First-principles data

Within GGA-PBEsol, Fe4Co3Ni [I4/mmm] (remark: doubtful: it includes the strain energy of another functional's geometry) is found to have a formation energy of 0.0 eV per atom.
Ba2TiSnO6 [Amm2] (ε_[100] = +0.8%, uniaxial) was studied in optB88-vdW, where its energy relative to the unstrained cell equals 0.534 meV/atom and its uniaxial stress, positive in tension equals 1.492 GPa.
Within PET-OMat-S+D3(BJ) (machine-learned potential), ZnCdGa4Se8 [C2] is found to have a shear modulus (Hill average) of 23.08 GPa, a Young's modulus (Hill average) of 58.11 GPa, a Poisson's ratio (Hill average) of 0.259, a longitudinal speed of sound in a polycrystal of 3.680 km/s, a transverse speed of sound in a polycrystal of 2.100 km/s and an elastic Debye temperature of 238.7 K.
Sr2NbTiO6 [I4/m] was studied in GGA-PBE, where its volume equals 13 Å³ per atom.
Within r²SCAN, In5P4As [I-4] is found to have an elastic constant C33 of 94.86 GPa, an elastic constant C44 of 44.31 GPa, a Poisson's ratio (Hill average) of 0.285, a Vickers hardness (empirical estimate) of 5.012 GPa, a longitudinal speed of sound in a polycrystal of 4.753 km/s and a transverse speed of sound in a polycrystal of 2.607 km/s.
GaAl2Sb2As [P3m1] (biaxially strained by +1% in the (10-10) plane) was studied in GGA-PBE, where its volume equals 28 Å³ per atom.
Within SCAN, HfO2 [C2/m] (remark: doubtful) is found to have a hole mass (harmonic mean over directions) of 4.116 m_e.
Within PET-MAD-S 1.6 (machine-learned potential), ScInN2 [P4/mmm] (remark: without LO-TO splitting) is found to have a highest zone-center phonon frequency of 518 cm⁻¹.
Within PBE+D3(BJ), Se [P3_121] (biaxially strained by +3% in the (0001) plane) is found to have a volume of 26 Å³ per atom. Experimentally, unstrained Se (P3221) has a volume of 27.10 Å³/atom (diffraction).
β-BiF3 (biaxially strained by -4.5% in the (001) plane) was studied in GGA-PBE, where its longest distance from F to its first shell of neighbours equals 3.175 Å and its strain normal to the (001) plane equals 8.311 %.
Within GGA-PBE, D0a TaNi3 is found to have a density of states within about 0.2 eV of the Fermi level of 0.631 states/eV per atom.
Within PW91, MgNb2 [P6_3/mmc] is found to have a formation energy of 0.3 eV per atom.
Al4SbAs3 [P-43m] was studied in GGA-PBEsol, where its hole mass (harmonic mean over directions) equals 0.199 m_e, its shear modulus (Hill average) equals 36.11 GPa, its Young's modulus (Hill average) equals 91.79 GPa, its elastic constant C11 equals 99.82 GPa and its elastic constant C12 equals 50.26 GPa.
In2PBr [P-6m2] was studied in rev-vdW-DF2, where its calculated smallest direct gap equals 0.438 eV.
Within GGA-PBEsol, Sc2InGaO6 [R3] (ε_[0001] = -3%, uniaxial) is found to have a mean electron effective mass of 0.39 electron masses.
HgMnTe2 [P-4m2] (biaxially strained by -1.5% in the (001) plane) was studied in DFT-LDA, where its largest spin moment on one atom equals 3.897 μB, its energy relative to the unstrained cell equals 1.753 meV/atom and its mean in-plane stress, positive in tension equals -0.610 GPa.
GeSe2 [Ibam] (fixed SiSe2 cell) was studied in r²SCAN+D3(BJ), where its mean electron effective mass equals 0.46 electron masses.
Hf2Se3Te [P-3m1] was studied in r²SCAN+D3(BJ), where its formation energy equals -1.4 eV per atom.
Within PBEsol+D3(BJ), 2H-SnS2 [P-3m1] (-1% uniaxial strain along [11-20]) is found to have a calculated band gap of 1.1 eV. In experiments on unstrained SnS2 (P-3m1), the band gap is 2.28 eV (single crystal, XPS and inverse photoemission).
MgZnGa4O8 [F-43m] was studied in DFT-LDA (remark: doubtful: it includes the strain energy of another functional's geometry), where its formation energy equals -2.2 eV per atom.
NbRu2Al [P4/mmm] was studied in DFT-LDA (remark: without LO-TO splitting), where its highest zone-center phonon frequency equals 377 cm⁻¹.
Within GGA-PBE, Sr2CuO3 [Immm] (-0.75% uniaxial strain along [010]) is found to have a calculated band gap of 0.0 eV. When unstrained Sr2CuO3 (Immm) is measured, the optical gap is 1.5 eV (roughly, the absorption edge, at an unstated temperature).
Within GGA-PBE, CSiO4 [P2_1] is found to have a volume of 11 Å³ per atom.
β-NaFeO2-type MgSiN2 (ε_[010] = +2.4%, uniaxial) was studied in GGA-PBEsol, where its longest distance from N to its first shell of neighbours equals 1.765 Å and its mean transverse strain equals -0.839 %.
Within AM05, perovskite LuCrO3 (remark: not the ground state) is found to have a net magnetic moment of 0.6 μB per atom.
Within MACE-MPA-0 (machine-learned potential), In2GaAlSe6 [R3] is found to have an elastic constant C11 of 72.87 GPa, an elastic constant C12 of 67.69 GPa, an elastic constant C13 of 26.52 GPa, an elastic constant C33 of 63.68 GPa and an elastic constant C44 of -6.70 GPa.
HgSnSe3 [P3m1] (+2.4% uniaxial strain along [11-20]) was studied in PBE+D3(BJ), where its volume equals 25 Å³ per atom.
LiMo3S6 [P-3m1] (under 4.5 GPa pressure) was studied in GGA-PBEsol, where its density of states within about 0.2 eV of the Fermi level equals 0.521 states/eV per atom.
Within HSE03, Ba2RuNbO6 [P4/mmm] (+2% uniaxial strain along [110]) is found to have a largest spin moment on one atom of 0.837 μB.
PdCo3 [R-3m] (-0.75% biaxial strain in the (0001) plane) was studied in GGA-PBE, where its lattice constant a equals 2.576 Å, its lattice constant c equals 25.16 Å, its density equals 9.759 g/cm³, its mean distance to the nearest neighbour equals 2.494 Å, its shortest distance from Pd to its first shell of neighbours equals 2.576 Å and its longest distance from Pd to its first shell of neighbours equals 2.677 Å.
A sheet of Pt3GeSe4 was studied in HSE06@PBE (remark: doubtful: the step to a band edge, which was taken from another method's bands, may not hold here), where its ionization potential equals 6.1 eV.
Within GGA-PBE, ZrSi2N4 [I-42d] is found to have a formation energy of -1.1 eV per atom.